compound & space group & case & method & remark & result & observed \\
\hline
Ga2CO & R3m & (11-20) surface, 4.9 Å film & PBE & - & EA 4.93 eV & - \\
Ga3Al2P3As2 & R3m & - & PET-OMat-S (machine-learned potential) & - & bulk elastic modulus 71 GPa & - \\
trigonal LiCuCl$_{2}$ & P3m1, no. 156 & - & PET-OMAD-S (machine-learned potential) & - & C$_{44}$ 5.72 GPa & - \\
GaSb & - & (110) slab, 8.8 Å film & PBE & - & specific surface energy 0.44 J/m^2 & - \\
monoclinic WTi$_{5}$C$_{6}$ & C2/m, no. 12 & (100) slab, 19.2 Å film & SevenNet-0 (machine-learned potential) & - & specific surface energy 1.93 J/m^2 & - \\
monoclinic SnGe$_{2}$O$_{6}$ & C2/c, no. 15 & vanadium atom occupying a tin lattice site, 1 in 4 & PBEsol & - & energy of substitution -1.70 eV & - \\
trigonal HfZr$_{2}$N$_{3}$ & P$\bar{3}$m1, no. 164 & (10$\bar{1}$0) slab, 8.3 Å film & SevenNet-0 (machine-learned potential) & - & specific surface energy 2.01 J/m^2 & - \\
tetragonal MnCr$_{2}$O$_{4}$ & I4$_{1}$md, no. 109 & neutral oxygen vacancy (site 2 of 2), 28-atom cell & PBEsol & - & average outward movement of the atoms coordinating the defect site -0.108 Å; max. displacement of host atoms 0.264 Å & - \\
alpha-CsHF$_{2}$ & - & - & PBEsol & - & unit-cell parameter a 6.111 Å; unit-cell parameter c 7.692 Å & a = 6.14, c = 7.84 Å (α, 313 K) \\
tetragonal Al$_{4}$PAs$_{2}$Sb & P$\bar{4}$2m, no. 111 & neutral antisite arsenic on the antimony sublattice, 64-atom cell & r2SCAN & - & calculated widest DOS gap near the Fermi level E$_{F}$ 1.073 eV; calculated ε(lowest unoccupied) − ε(highest occupied) 1.073 eV & - \\
Ba2BiTaO6 & Pm & neutral Ba vacancy, 30-atom cell & PBE & - & average outward movement of the atoms coordinating the defect site 0.253 Å; max. displacement of host atoms 0.626 Å & - \\
A15 Mo$_{3}$Ga & Pm$\bar{3}$n, no. 223 & neutral antisite gallium on the molybdenum sublattice, 32-atom cell & PBEsol & - & average outward movement of the atoms coordinating the defect site 0.009 Å; max. displacement of host atoms 0.031 Å & - \\
monoclinic TiWGe$_{2}$Si$_{2}$ & C2, no. 5 & (100) slab, 8.3 Å film & MACE-MPA-0 (machine-learned potential) & - & specific surface energy 1.50 J/m^2 & - \\
ZrTiSn$_{2}$S$_{8}$ & - & nanosheet & LAK & - & VBM depth below vacuum 6.99 eV & - \\
Y4NiPt3Sb4 & P-43m & - & PBE & - & polycrystalline shear wave velocity 2.369 km s⁻¹; elastic-constant Debye temperature T$_{D}$ 274.3 K & - \\
Mg3 S1 Se1 Te1(100) surface & Imm2 & 8.5 Å slab & PBEsol & - & calculated E$_{g}$^dir 2.145 eV & - \\
andalusite (Al$_{2}$SiO$_{5}$) & - & tin atom occupying an aluminum lattice site (6-fold site), 1 in 8 & LAK & doubtful: it includes the strain energy of another functional's geometry & energy of substitution 7.05 eV & - \\
Ge3C & R3m & (11-20) surface, 3.6 Å film & LDA & - & specific surface energy 0.67 J/m^2 & - \\
monoclinic CaCd$_{2}$C$_{3}$N$_{6}$ & C2/m, no. 12 & (010) slab, 5.3 Å film & PBEsol & - & VBM depth below vacuum 5.27 eV & - \\
hexagonal Ga$_{2}$AlAs$_{3}$ & P6$_{3}$mc, no. 186 & cadmium atom occupying a gallium lattice site (site 2 of 2), 1 in 12 & PBEsol & - & energy of substitution 1.07 eV & - \\
orthorhombic Ga$_{6}$PAs$_{3}$Sb$_{2}$ & Pmm2, no. 25 & neutral gallium vacancy (site 5 of 6), 24-atom cell & PBE & - & average outward movement of the atoms coordinating the defect site -0.371 Å; max. displacement of host atoms 1.020 Å & - \\
BiInS$_{3}$ & - & germanium atom occupying an indium lattice site in a sheet, 1 in 7 & HSE06@PBE & - & calculated ε(lowest unoccupied) − ε(highest occupied) 0.782 eV; total magnetization of the cell 1 μ_B; maximum local spin moment 0.149 μ_B & - \\
orthorhombic Mo$_{2}$S$_{3}$Se & Pmn2$_{1}$, no. 31 & nanosheet, 2 layers & HSE06@PBE & - & calculated VBM–CBM gap 1.63 eV & Mo2S3Se (alloy, P63/mmc): optical gap 1.79 eV (1 layer, photoluminescence) \\
tetragonal MgAgSb & I$\bar{4}$m2, no. 119 & under +1.2% of biaxial strain in the (001) plane & r²SCAN+rVV10 & - & density of electronic states g(E) within roughly 0.4 eV on either side of the Fermi level 0.122 states/eV per atom & - \\
GaAlN2 & P3m1 & Mg substituting for Al (site 2 of 2), 1 in 8 & revTPSS & doubtful: the moment doesn't fit the electron count, so bands are partly filled on this k-mesh & total magnetization of the cell 0.680 μ_B; maximum local spin moment 0.130 μ_B & - \\
hexagonal Ru$_{3}$Ni & P$\bar{6}$m2, no. 187 & under +1% of biaxial strain in the (0001) plane & PBE & - & unit-cell parameter a 2.724 Å; unit-cell parameter c 8.332 Å & - \\
monoclinic Sn$_{3}$Ge$_{8}$C & Pm, no. 6 & neutral carbon self-interstitial, 24-atom cell & vdW-DF-C09 & - & density of electronic states g(E) within roughly 0.4 eV on either side of the Fermi level 0.180 states/eV per atom & - \\
FeSi-type RuSi & P213 & (001) surface, 4.7 Å film & SevenNet-l3i5 (machine-learned potential) & - & specific surface energy 1.86 J/m^2 & - \\
In3GaSe3S & P3m1 & Sb substituting for Se (site 2 of 3), 1 in 12 & PBE+D3 & doubtful & total magnetization of the cell 0.219 μ_B; maximum local spin moment 0.085 μ_B & - \\
rhombohedral GeSb$_{2}$STe$_{3}$ & R3m, no. 160 & nanosheet, 1 layer & rev-vdW-DF2 & - & cleavage energy E$_{cl}$ 0.45 J/m^2 & - \\
trigonal In$_{2}$GaAs$_{2}$Sb & P3m1, no. 156 & neutral antimony vacancy, 24-atom cell, from the pure elements & PBEsol & doubtful: it includes the strain energy of another functional's geometry & defect formation energy 1.91 eV & - \\
orthorhombic CaZrSi$_{2}$ & Amm2, no. 38 & (010) slab, 4.1 Å film & r2SCAN & doubtful & N(E$_{F}$) 0.891 states/eV per atom & - \\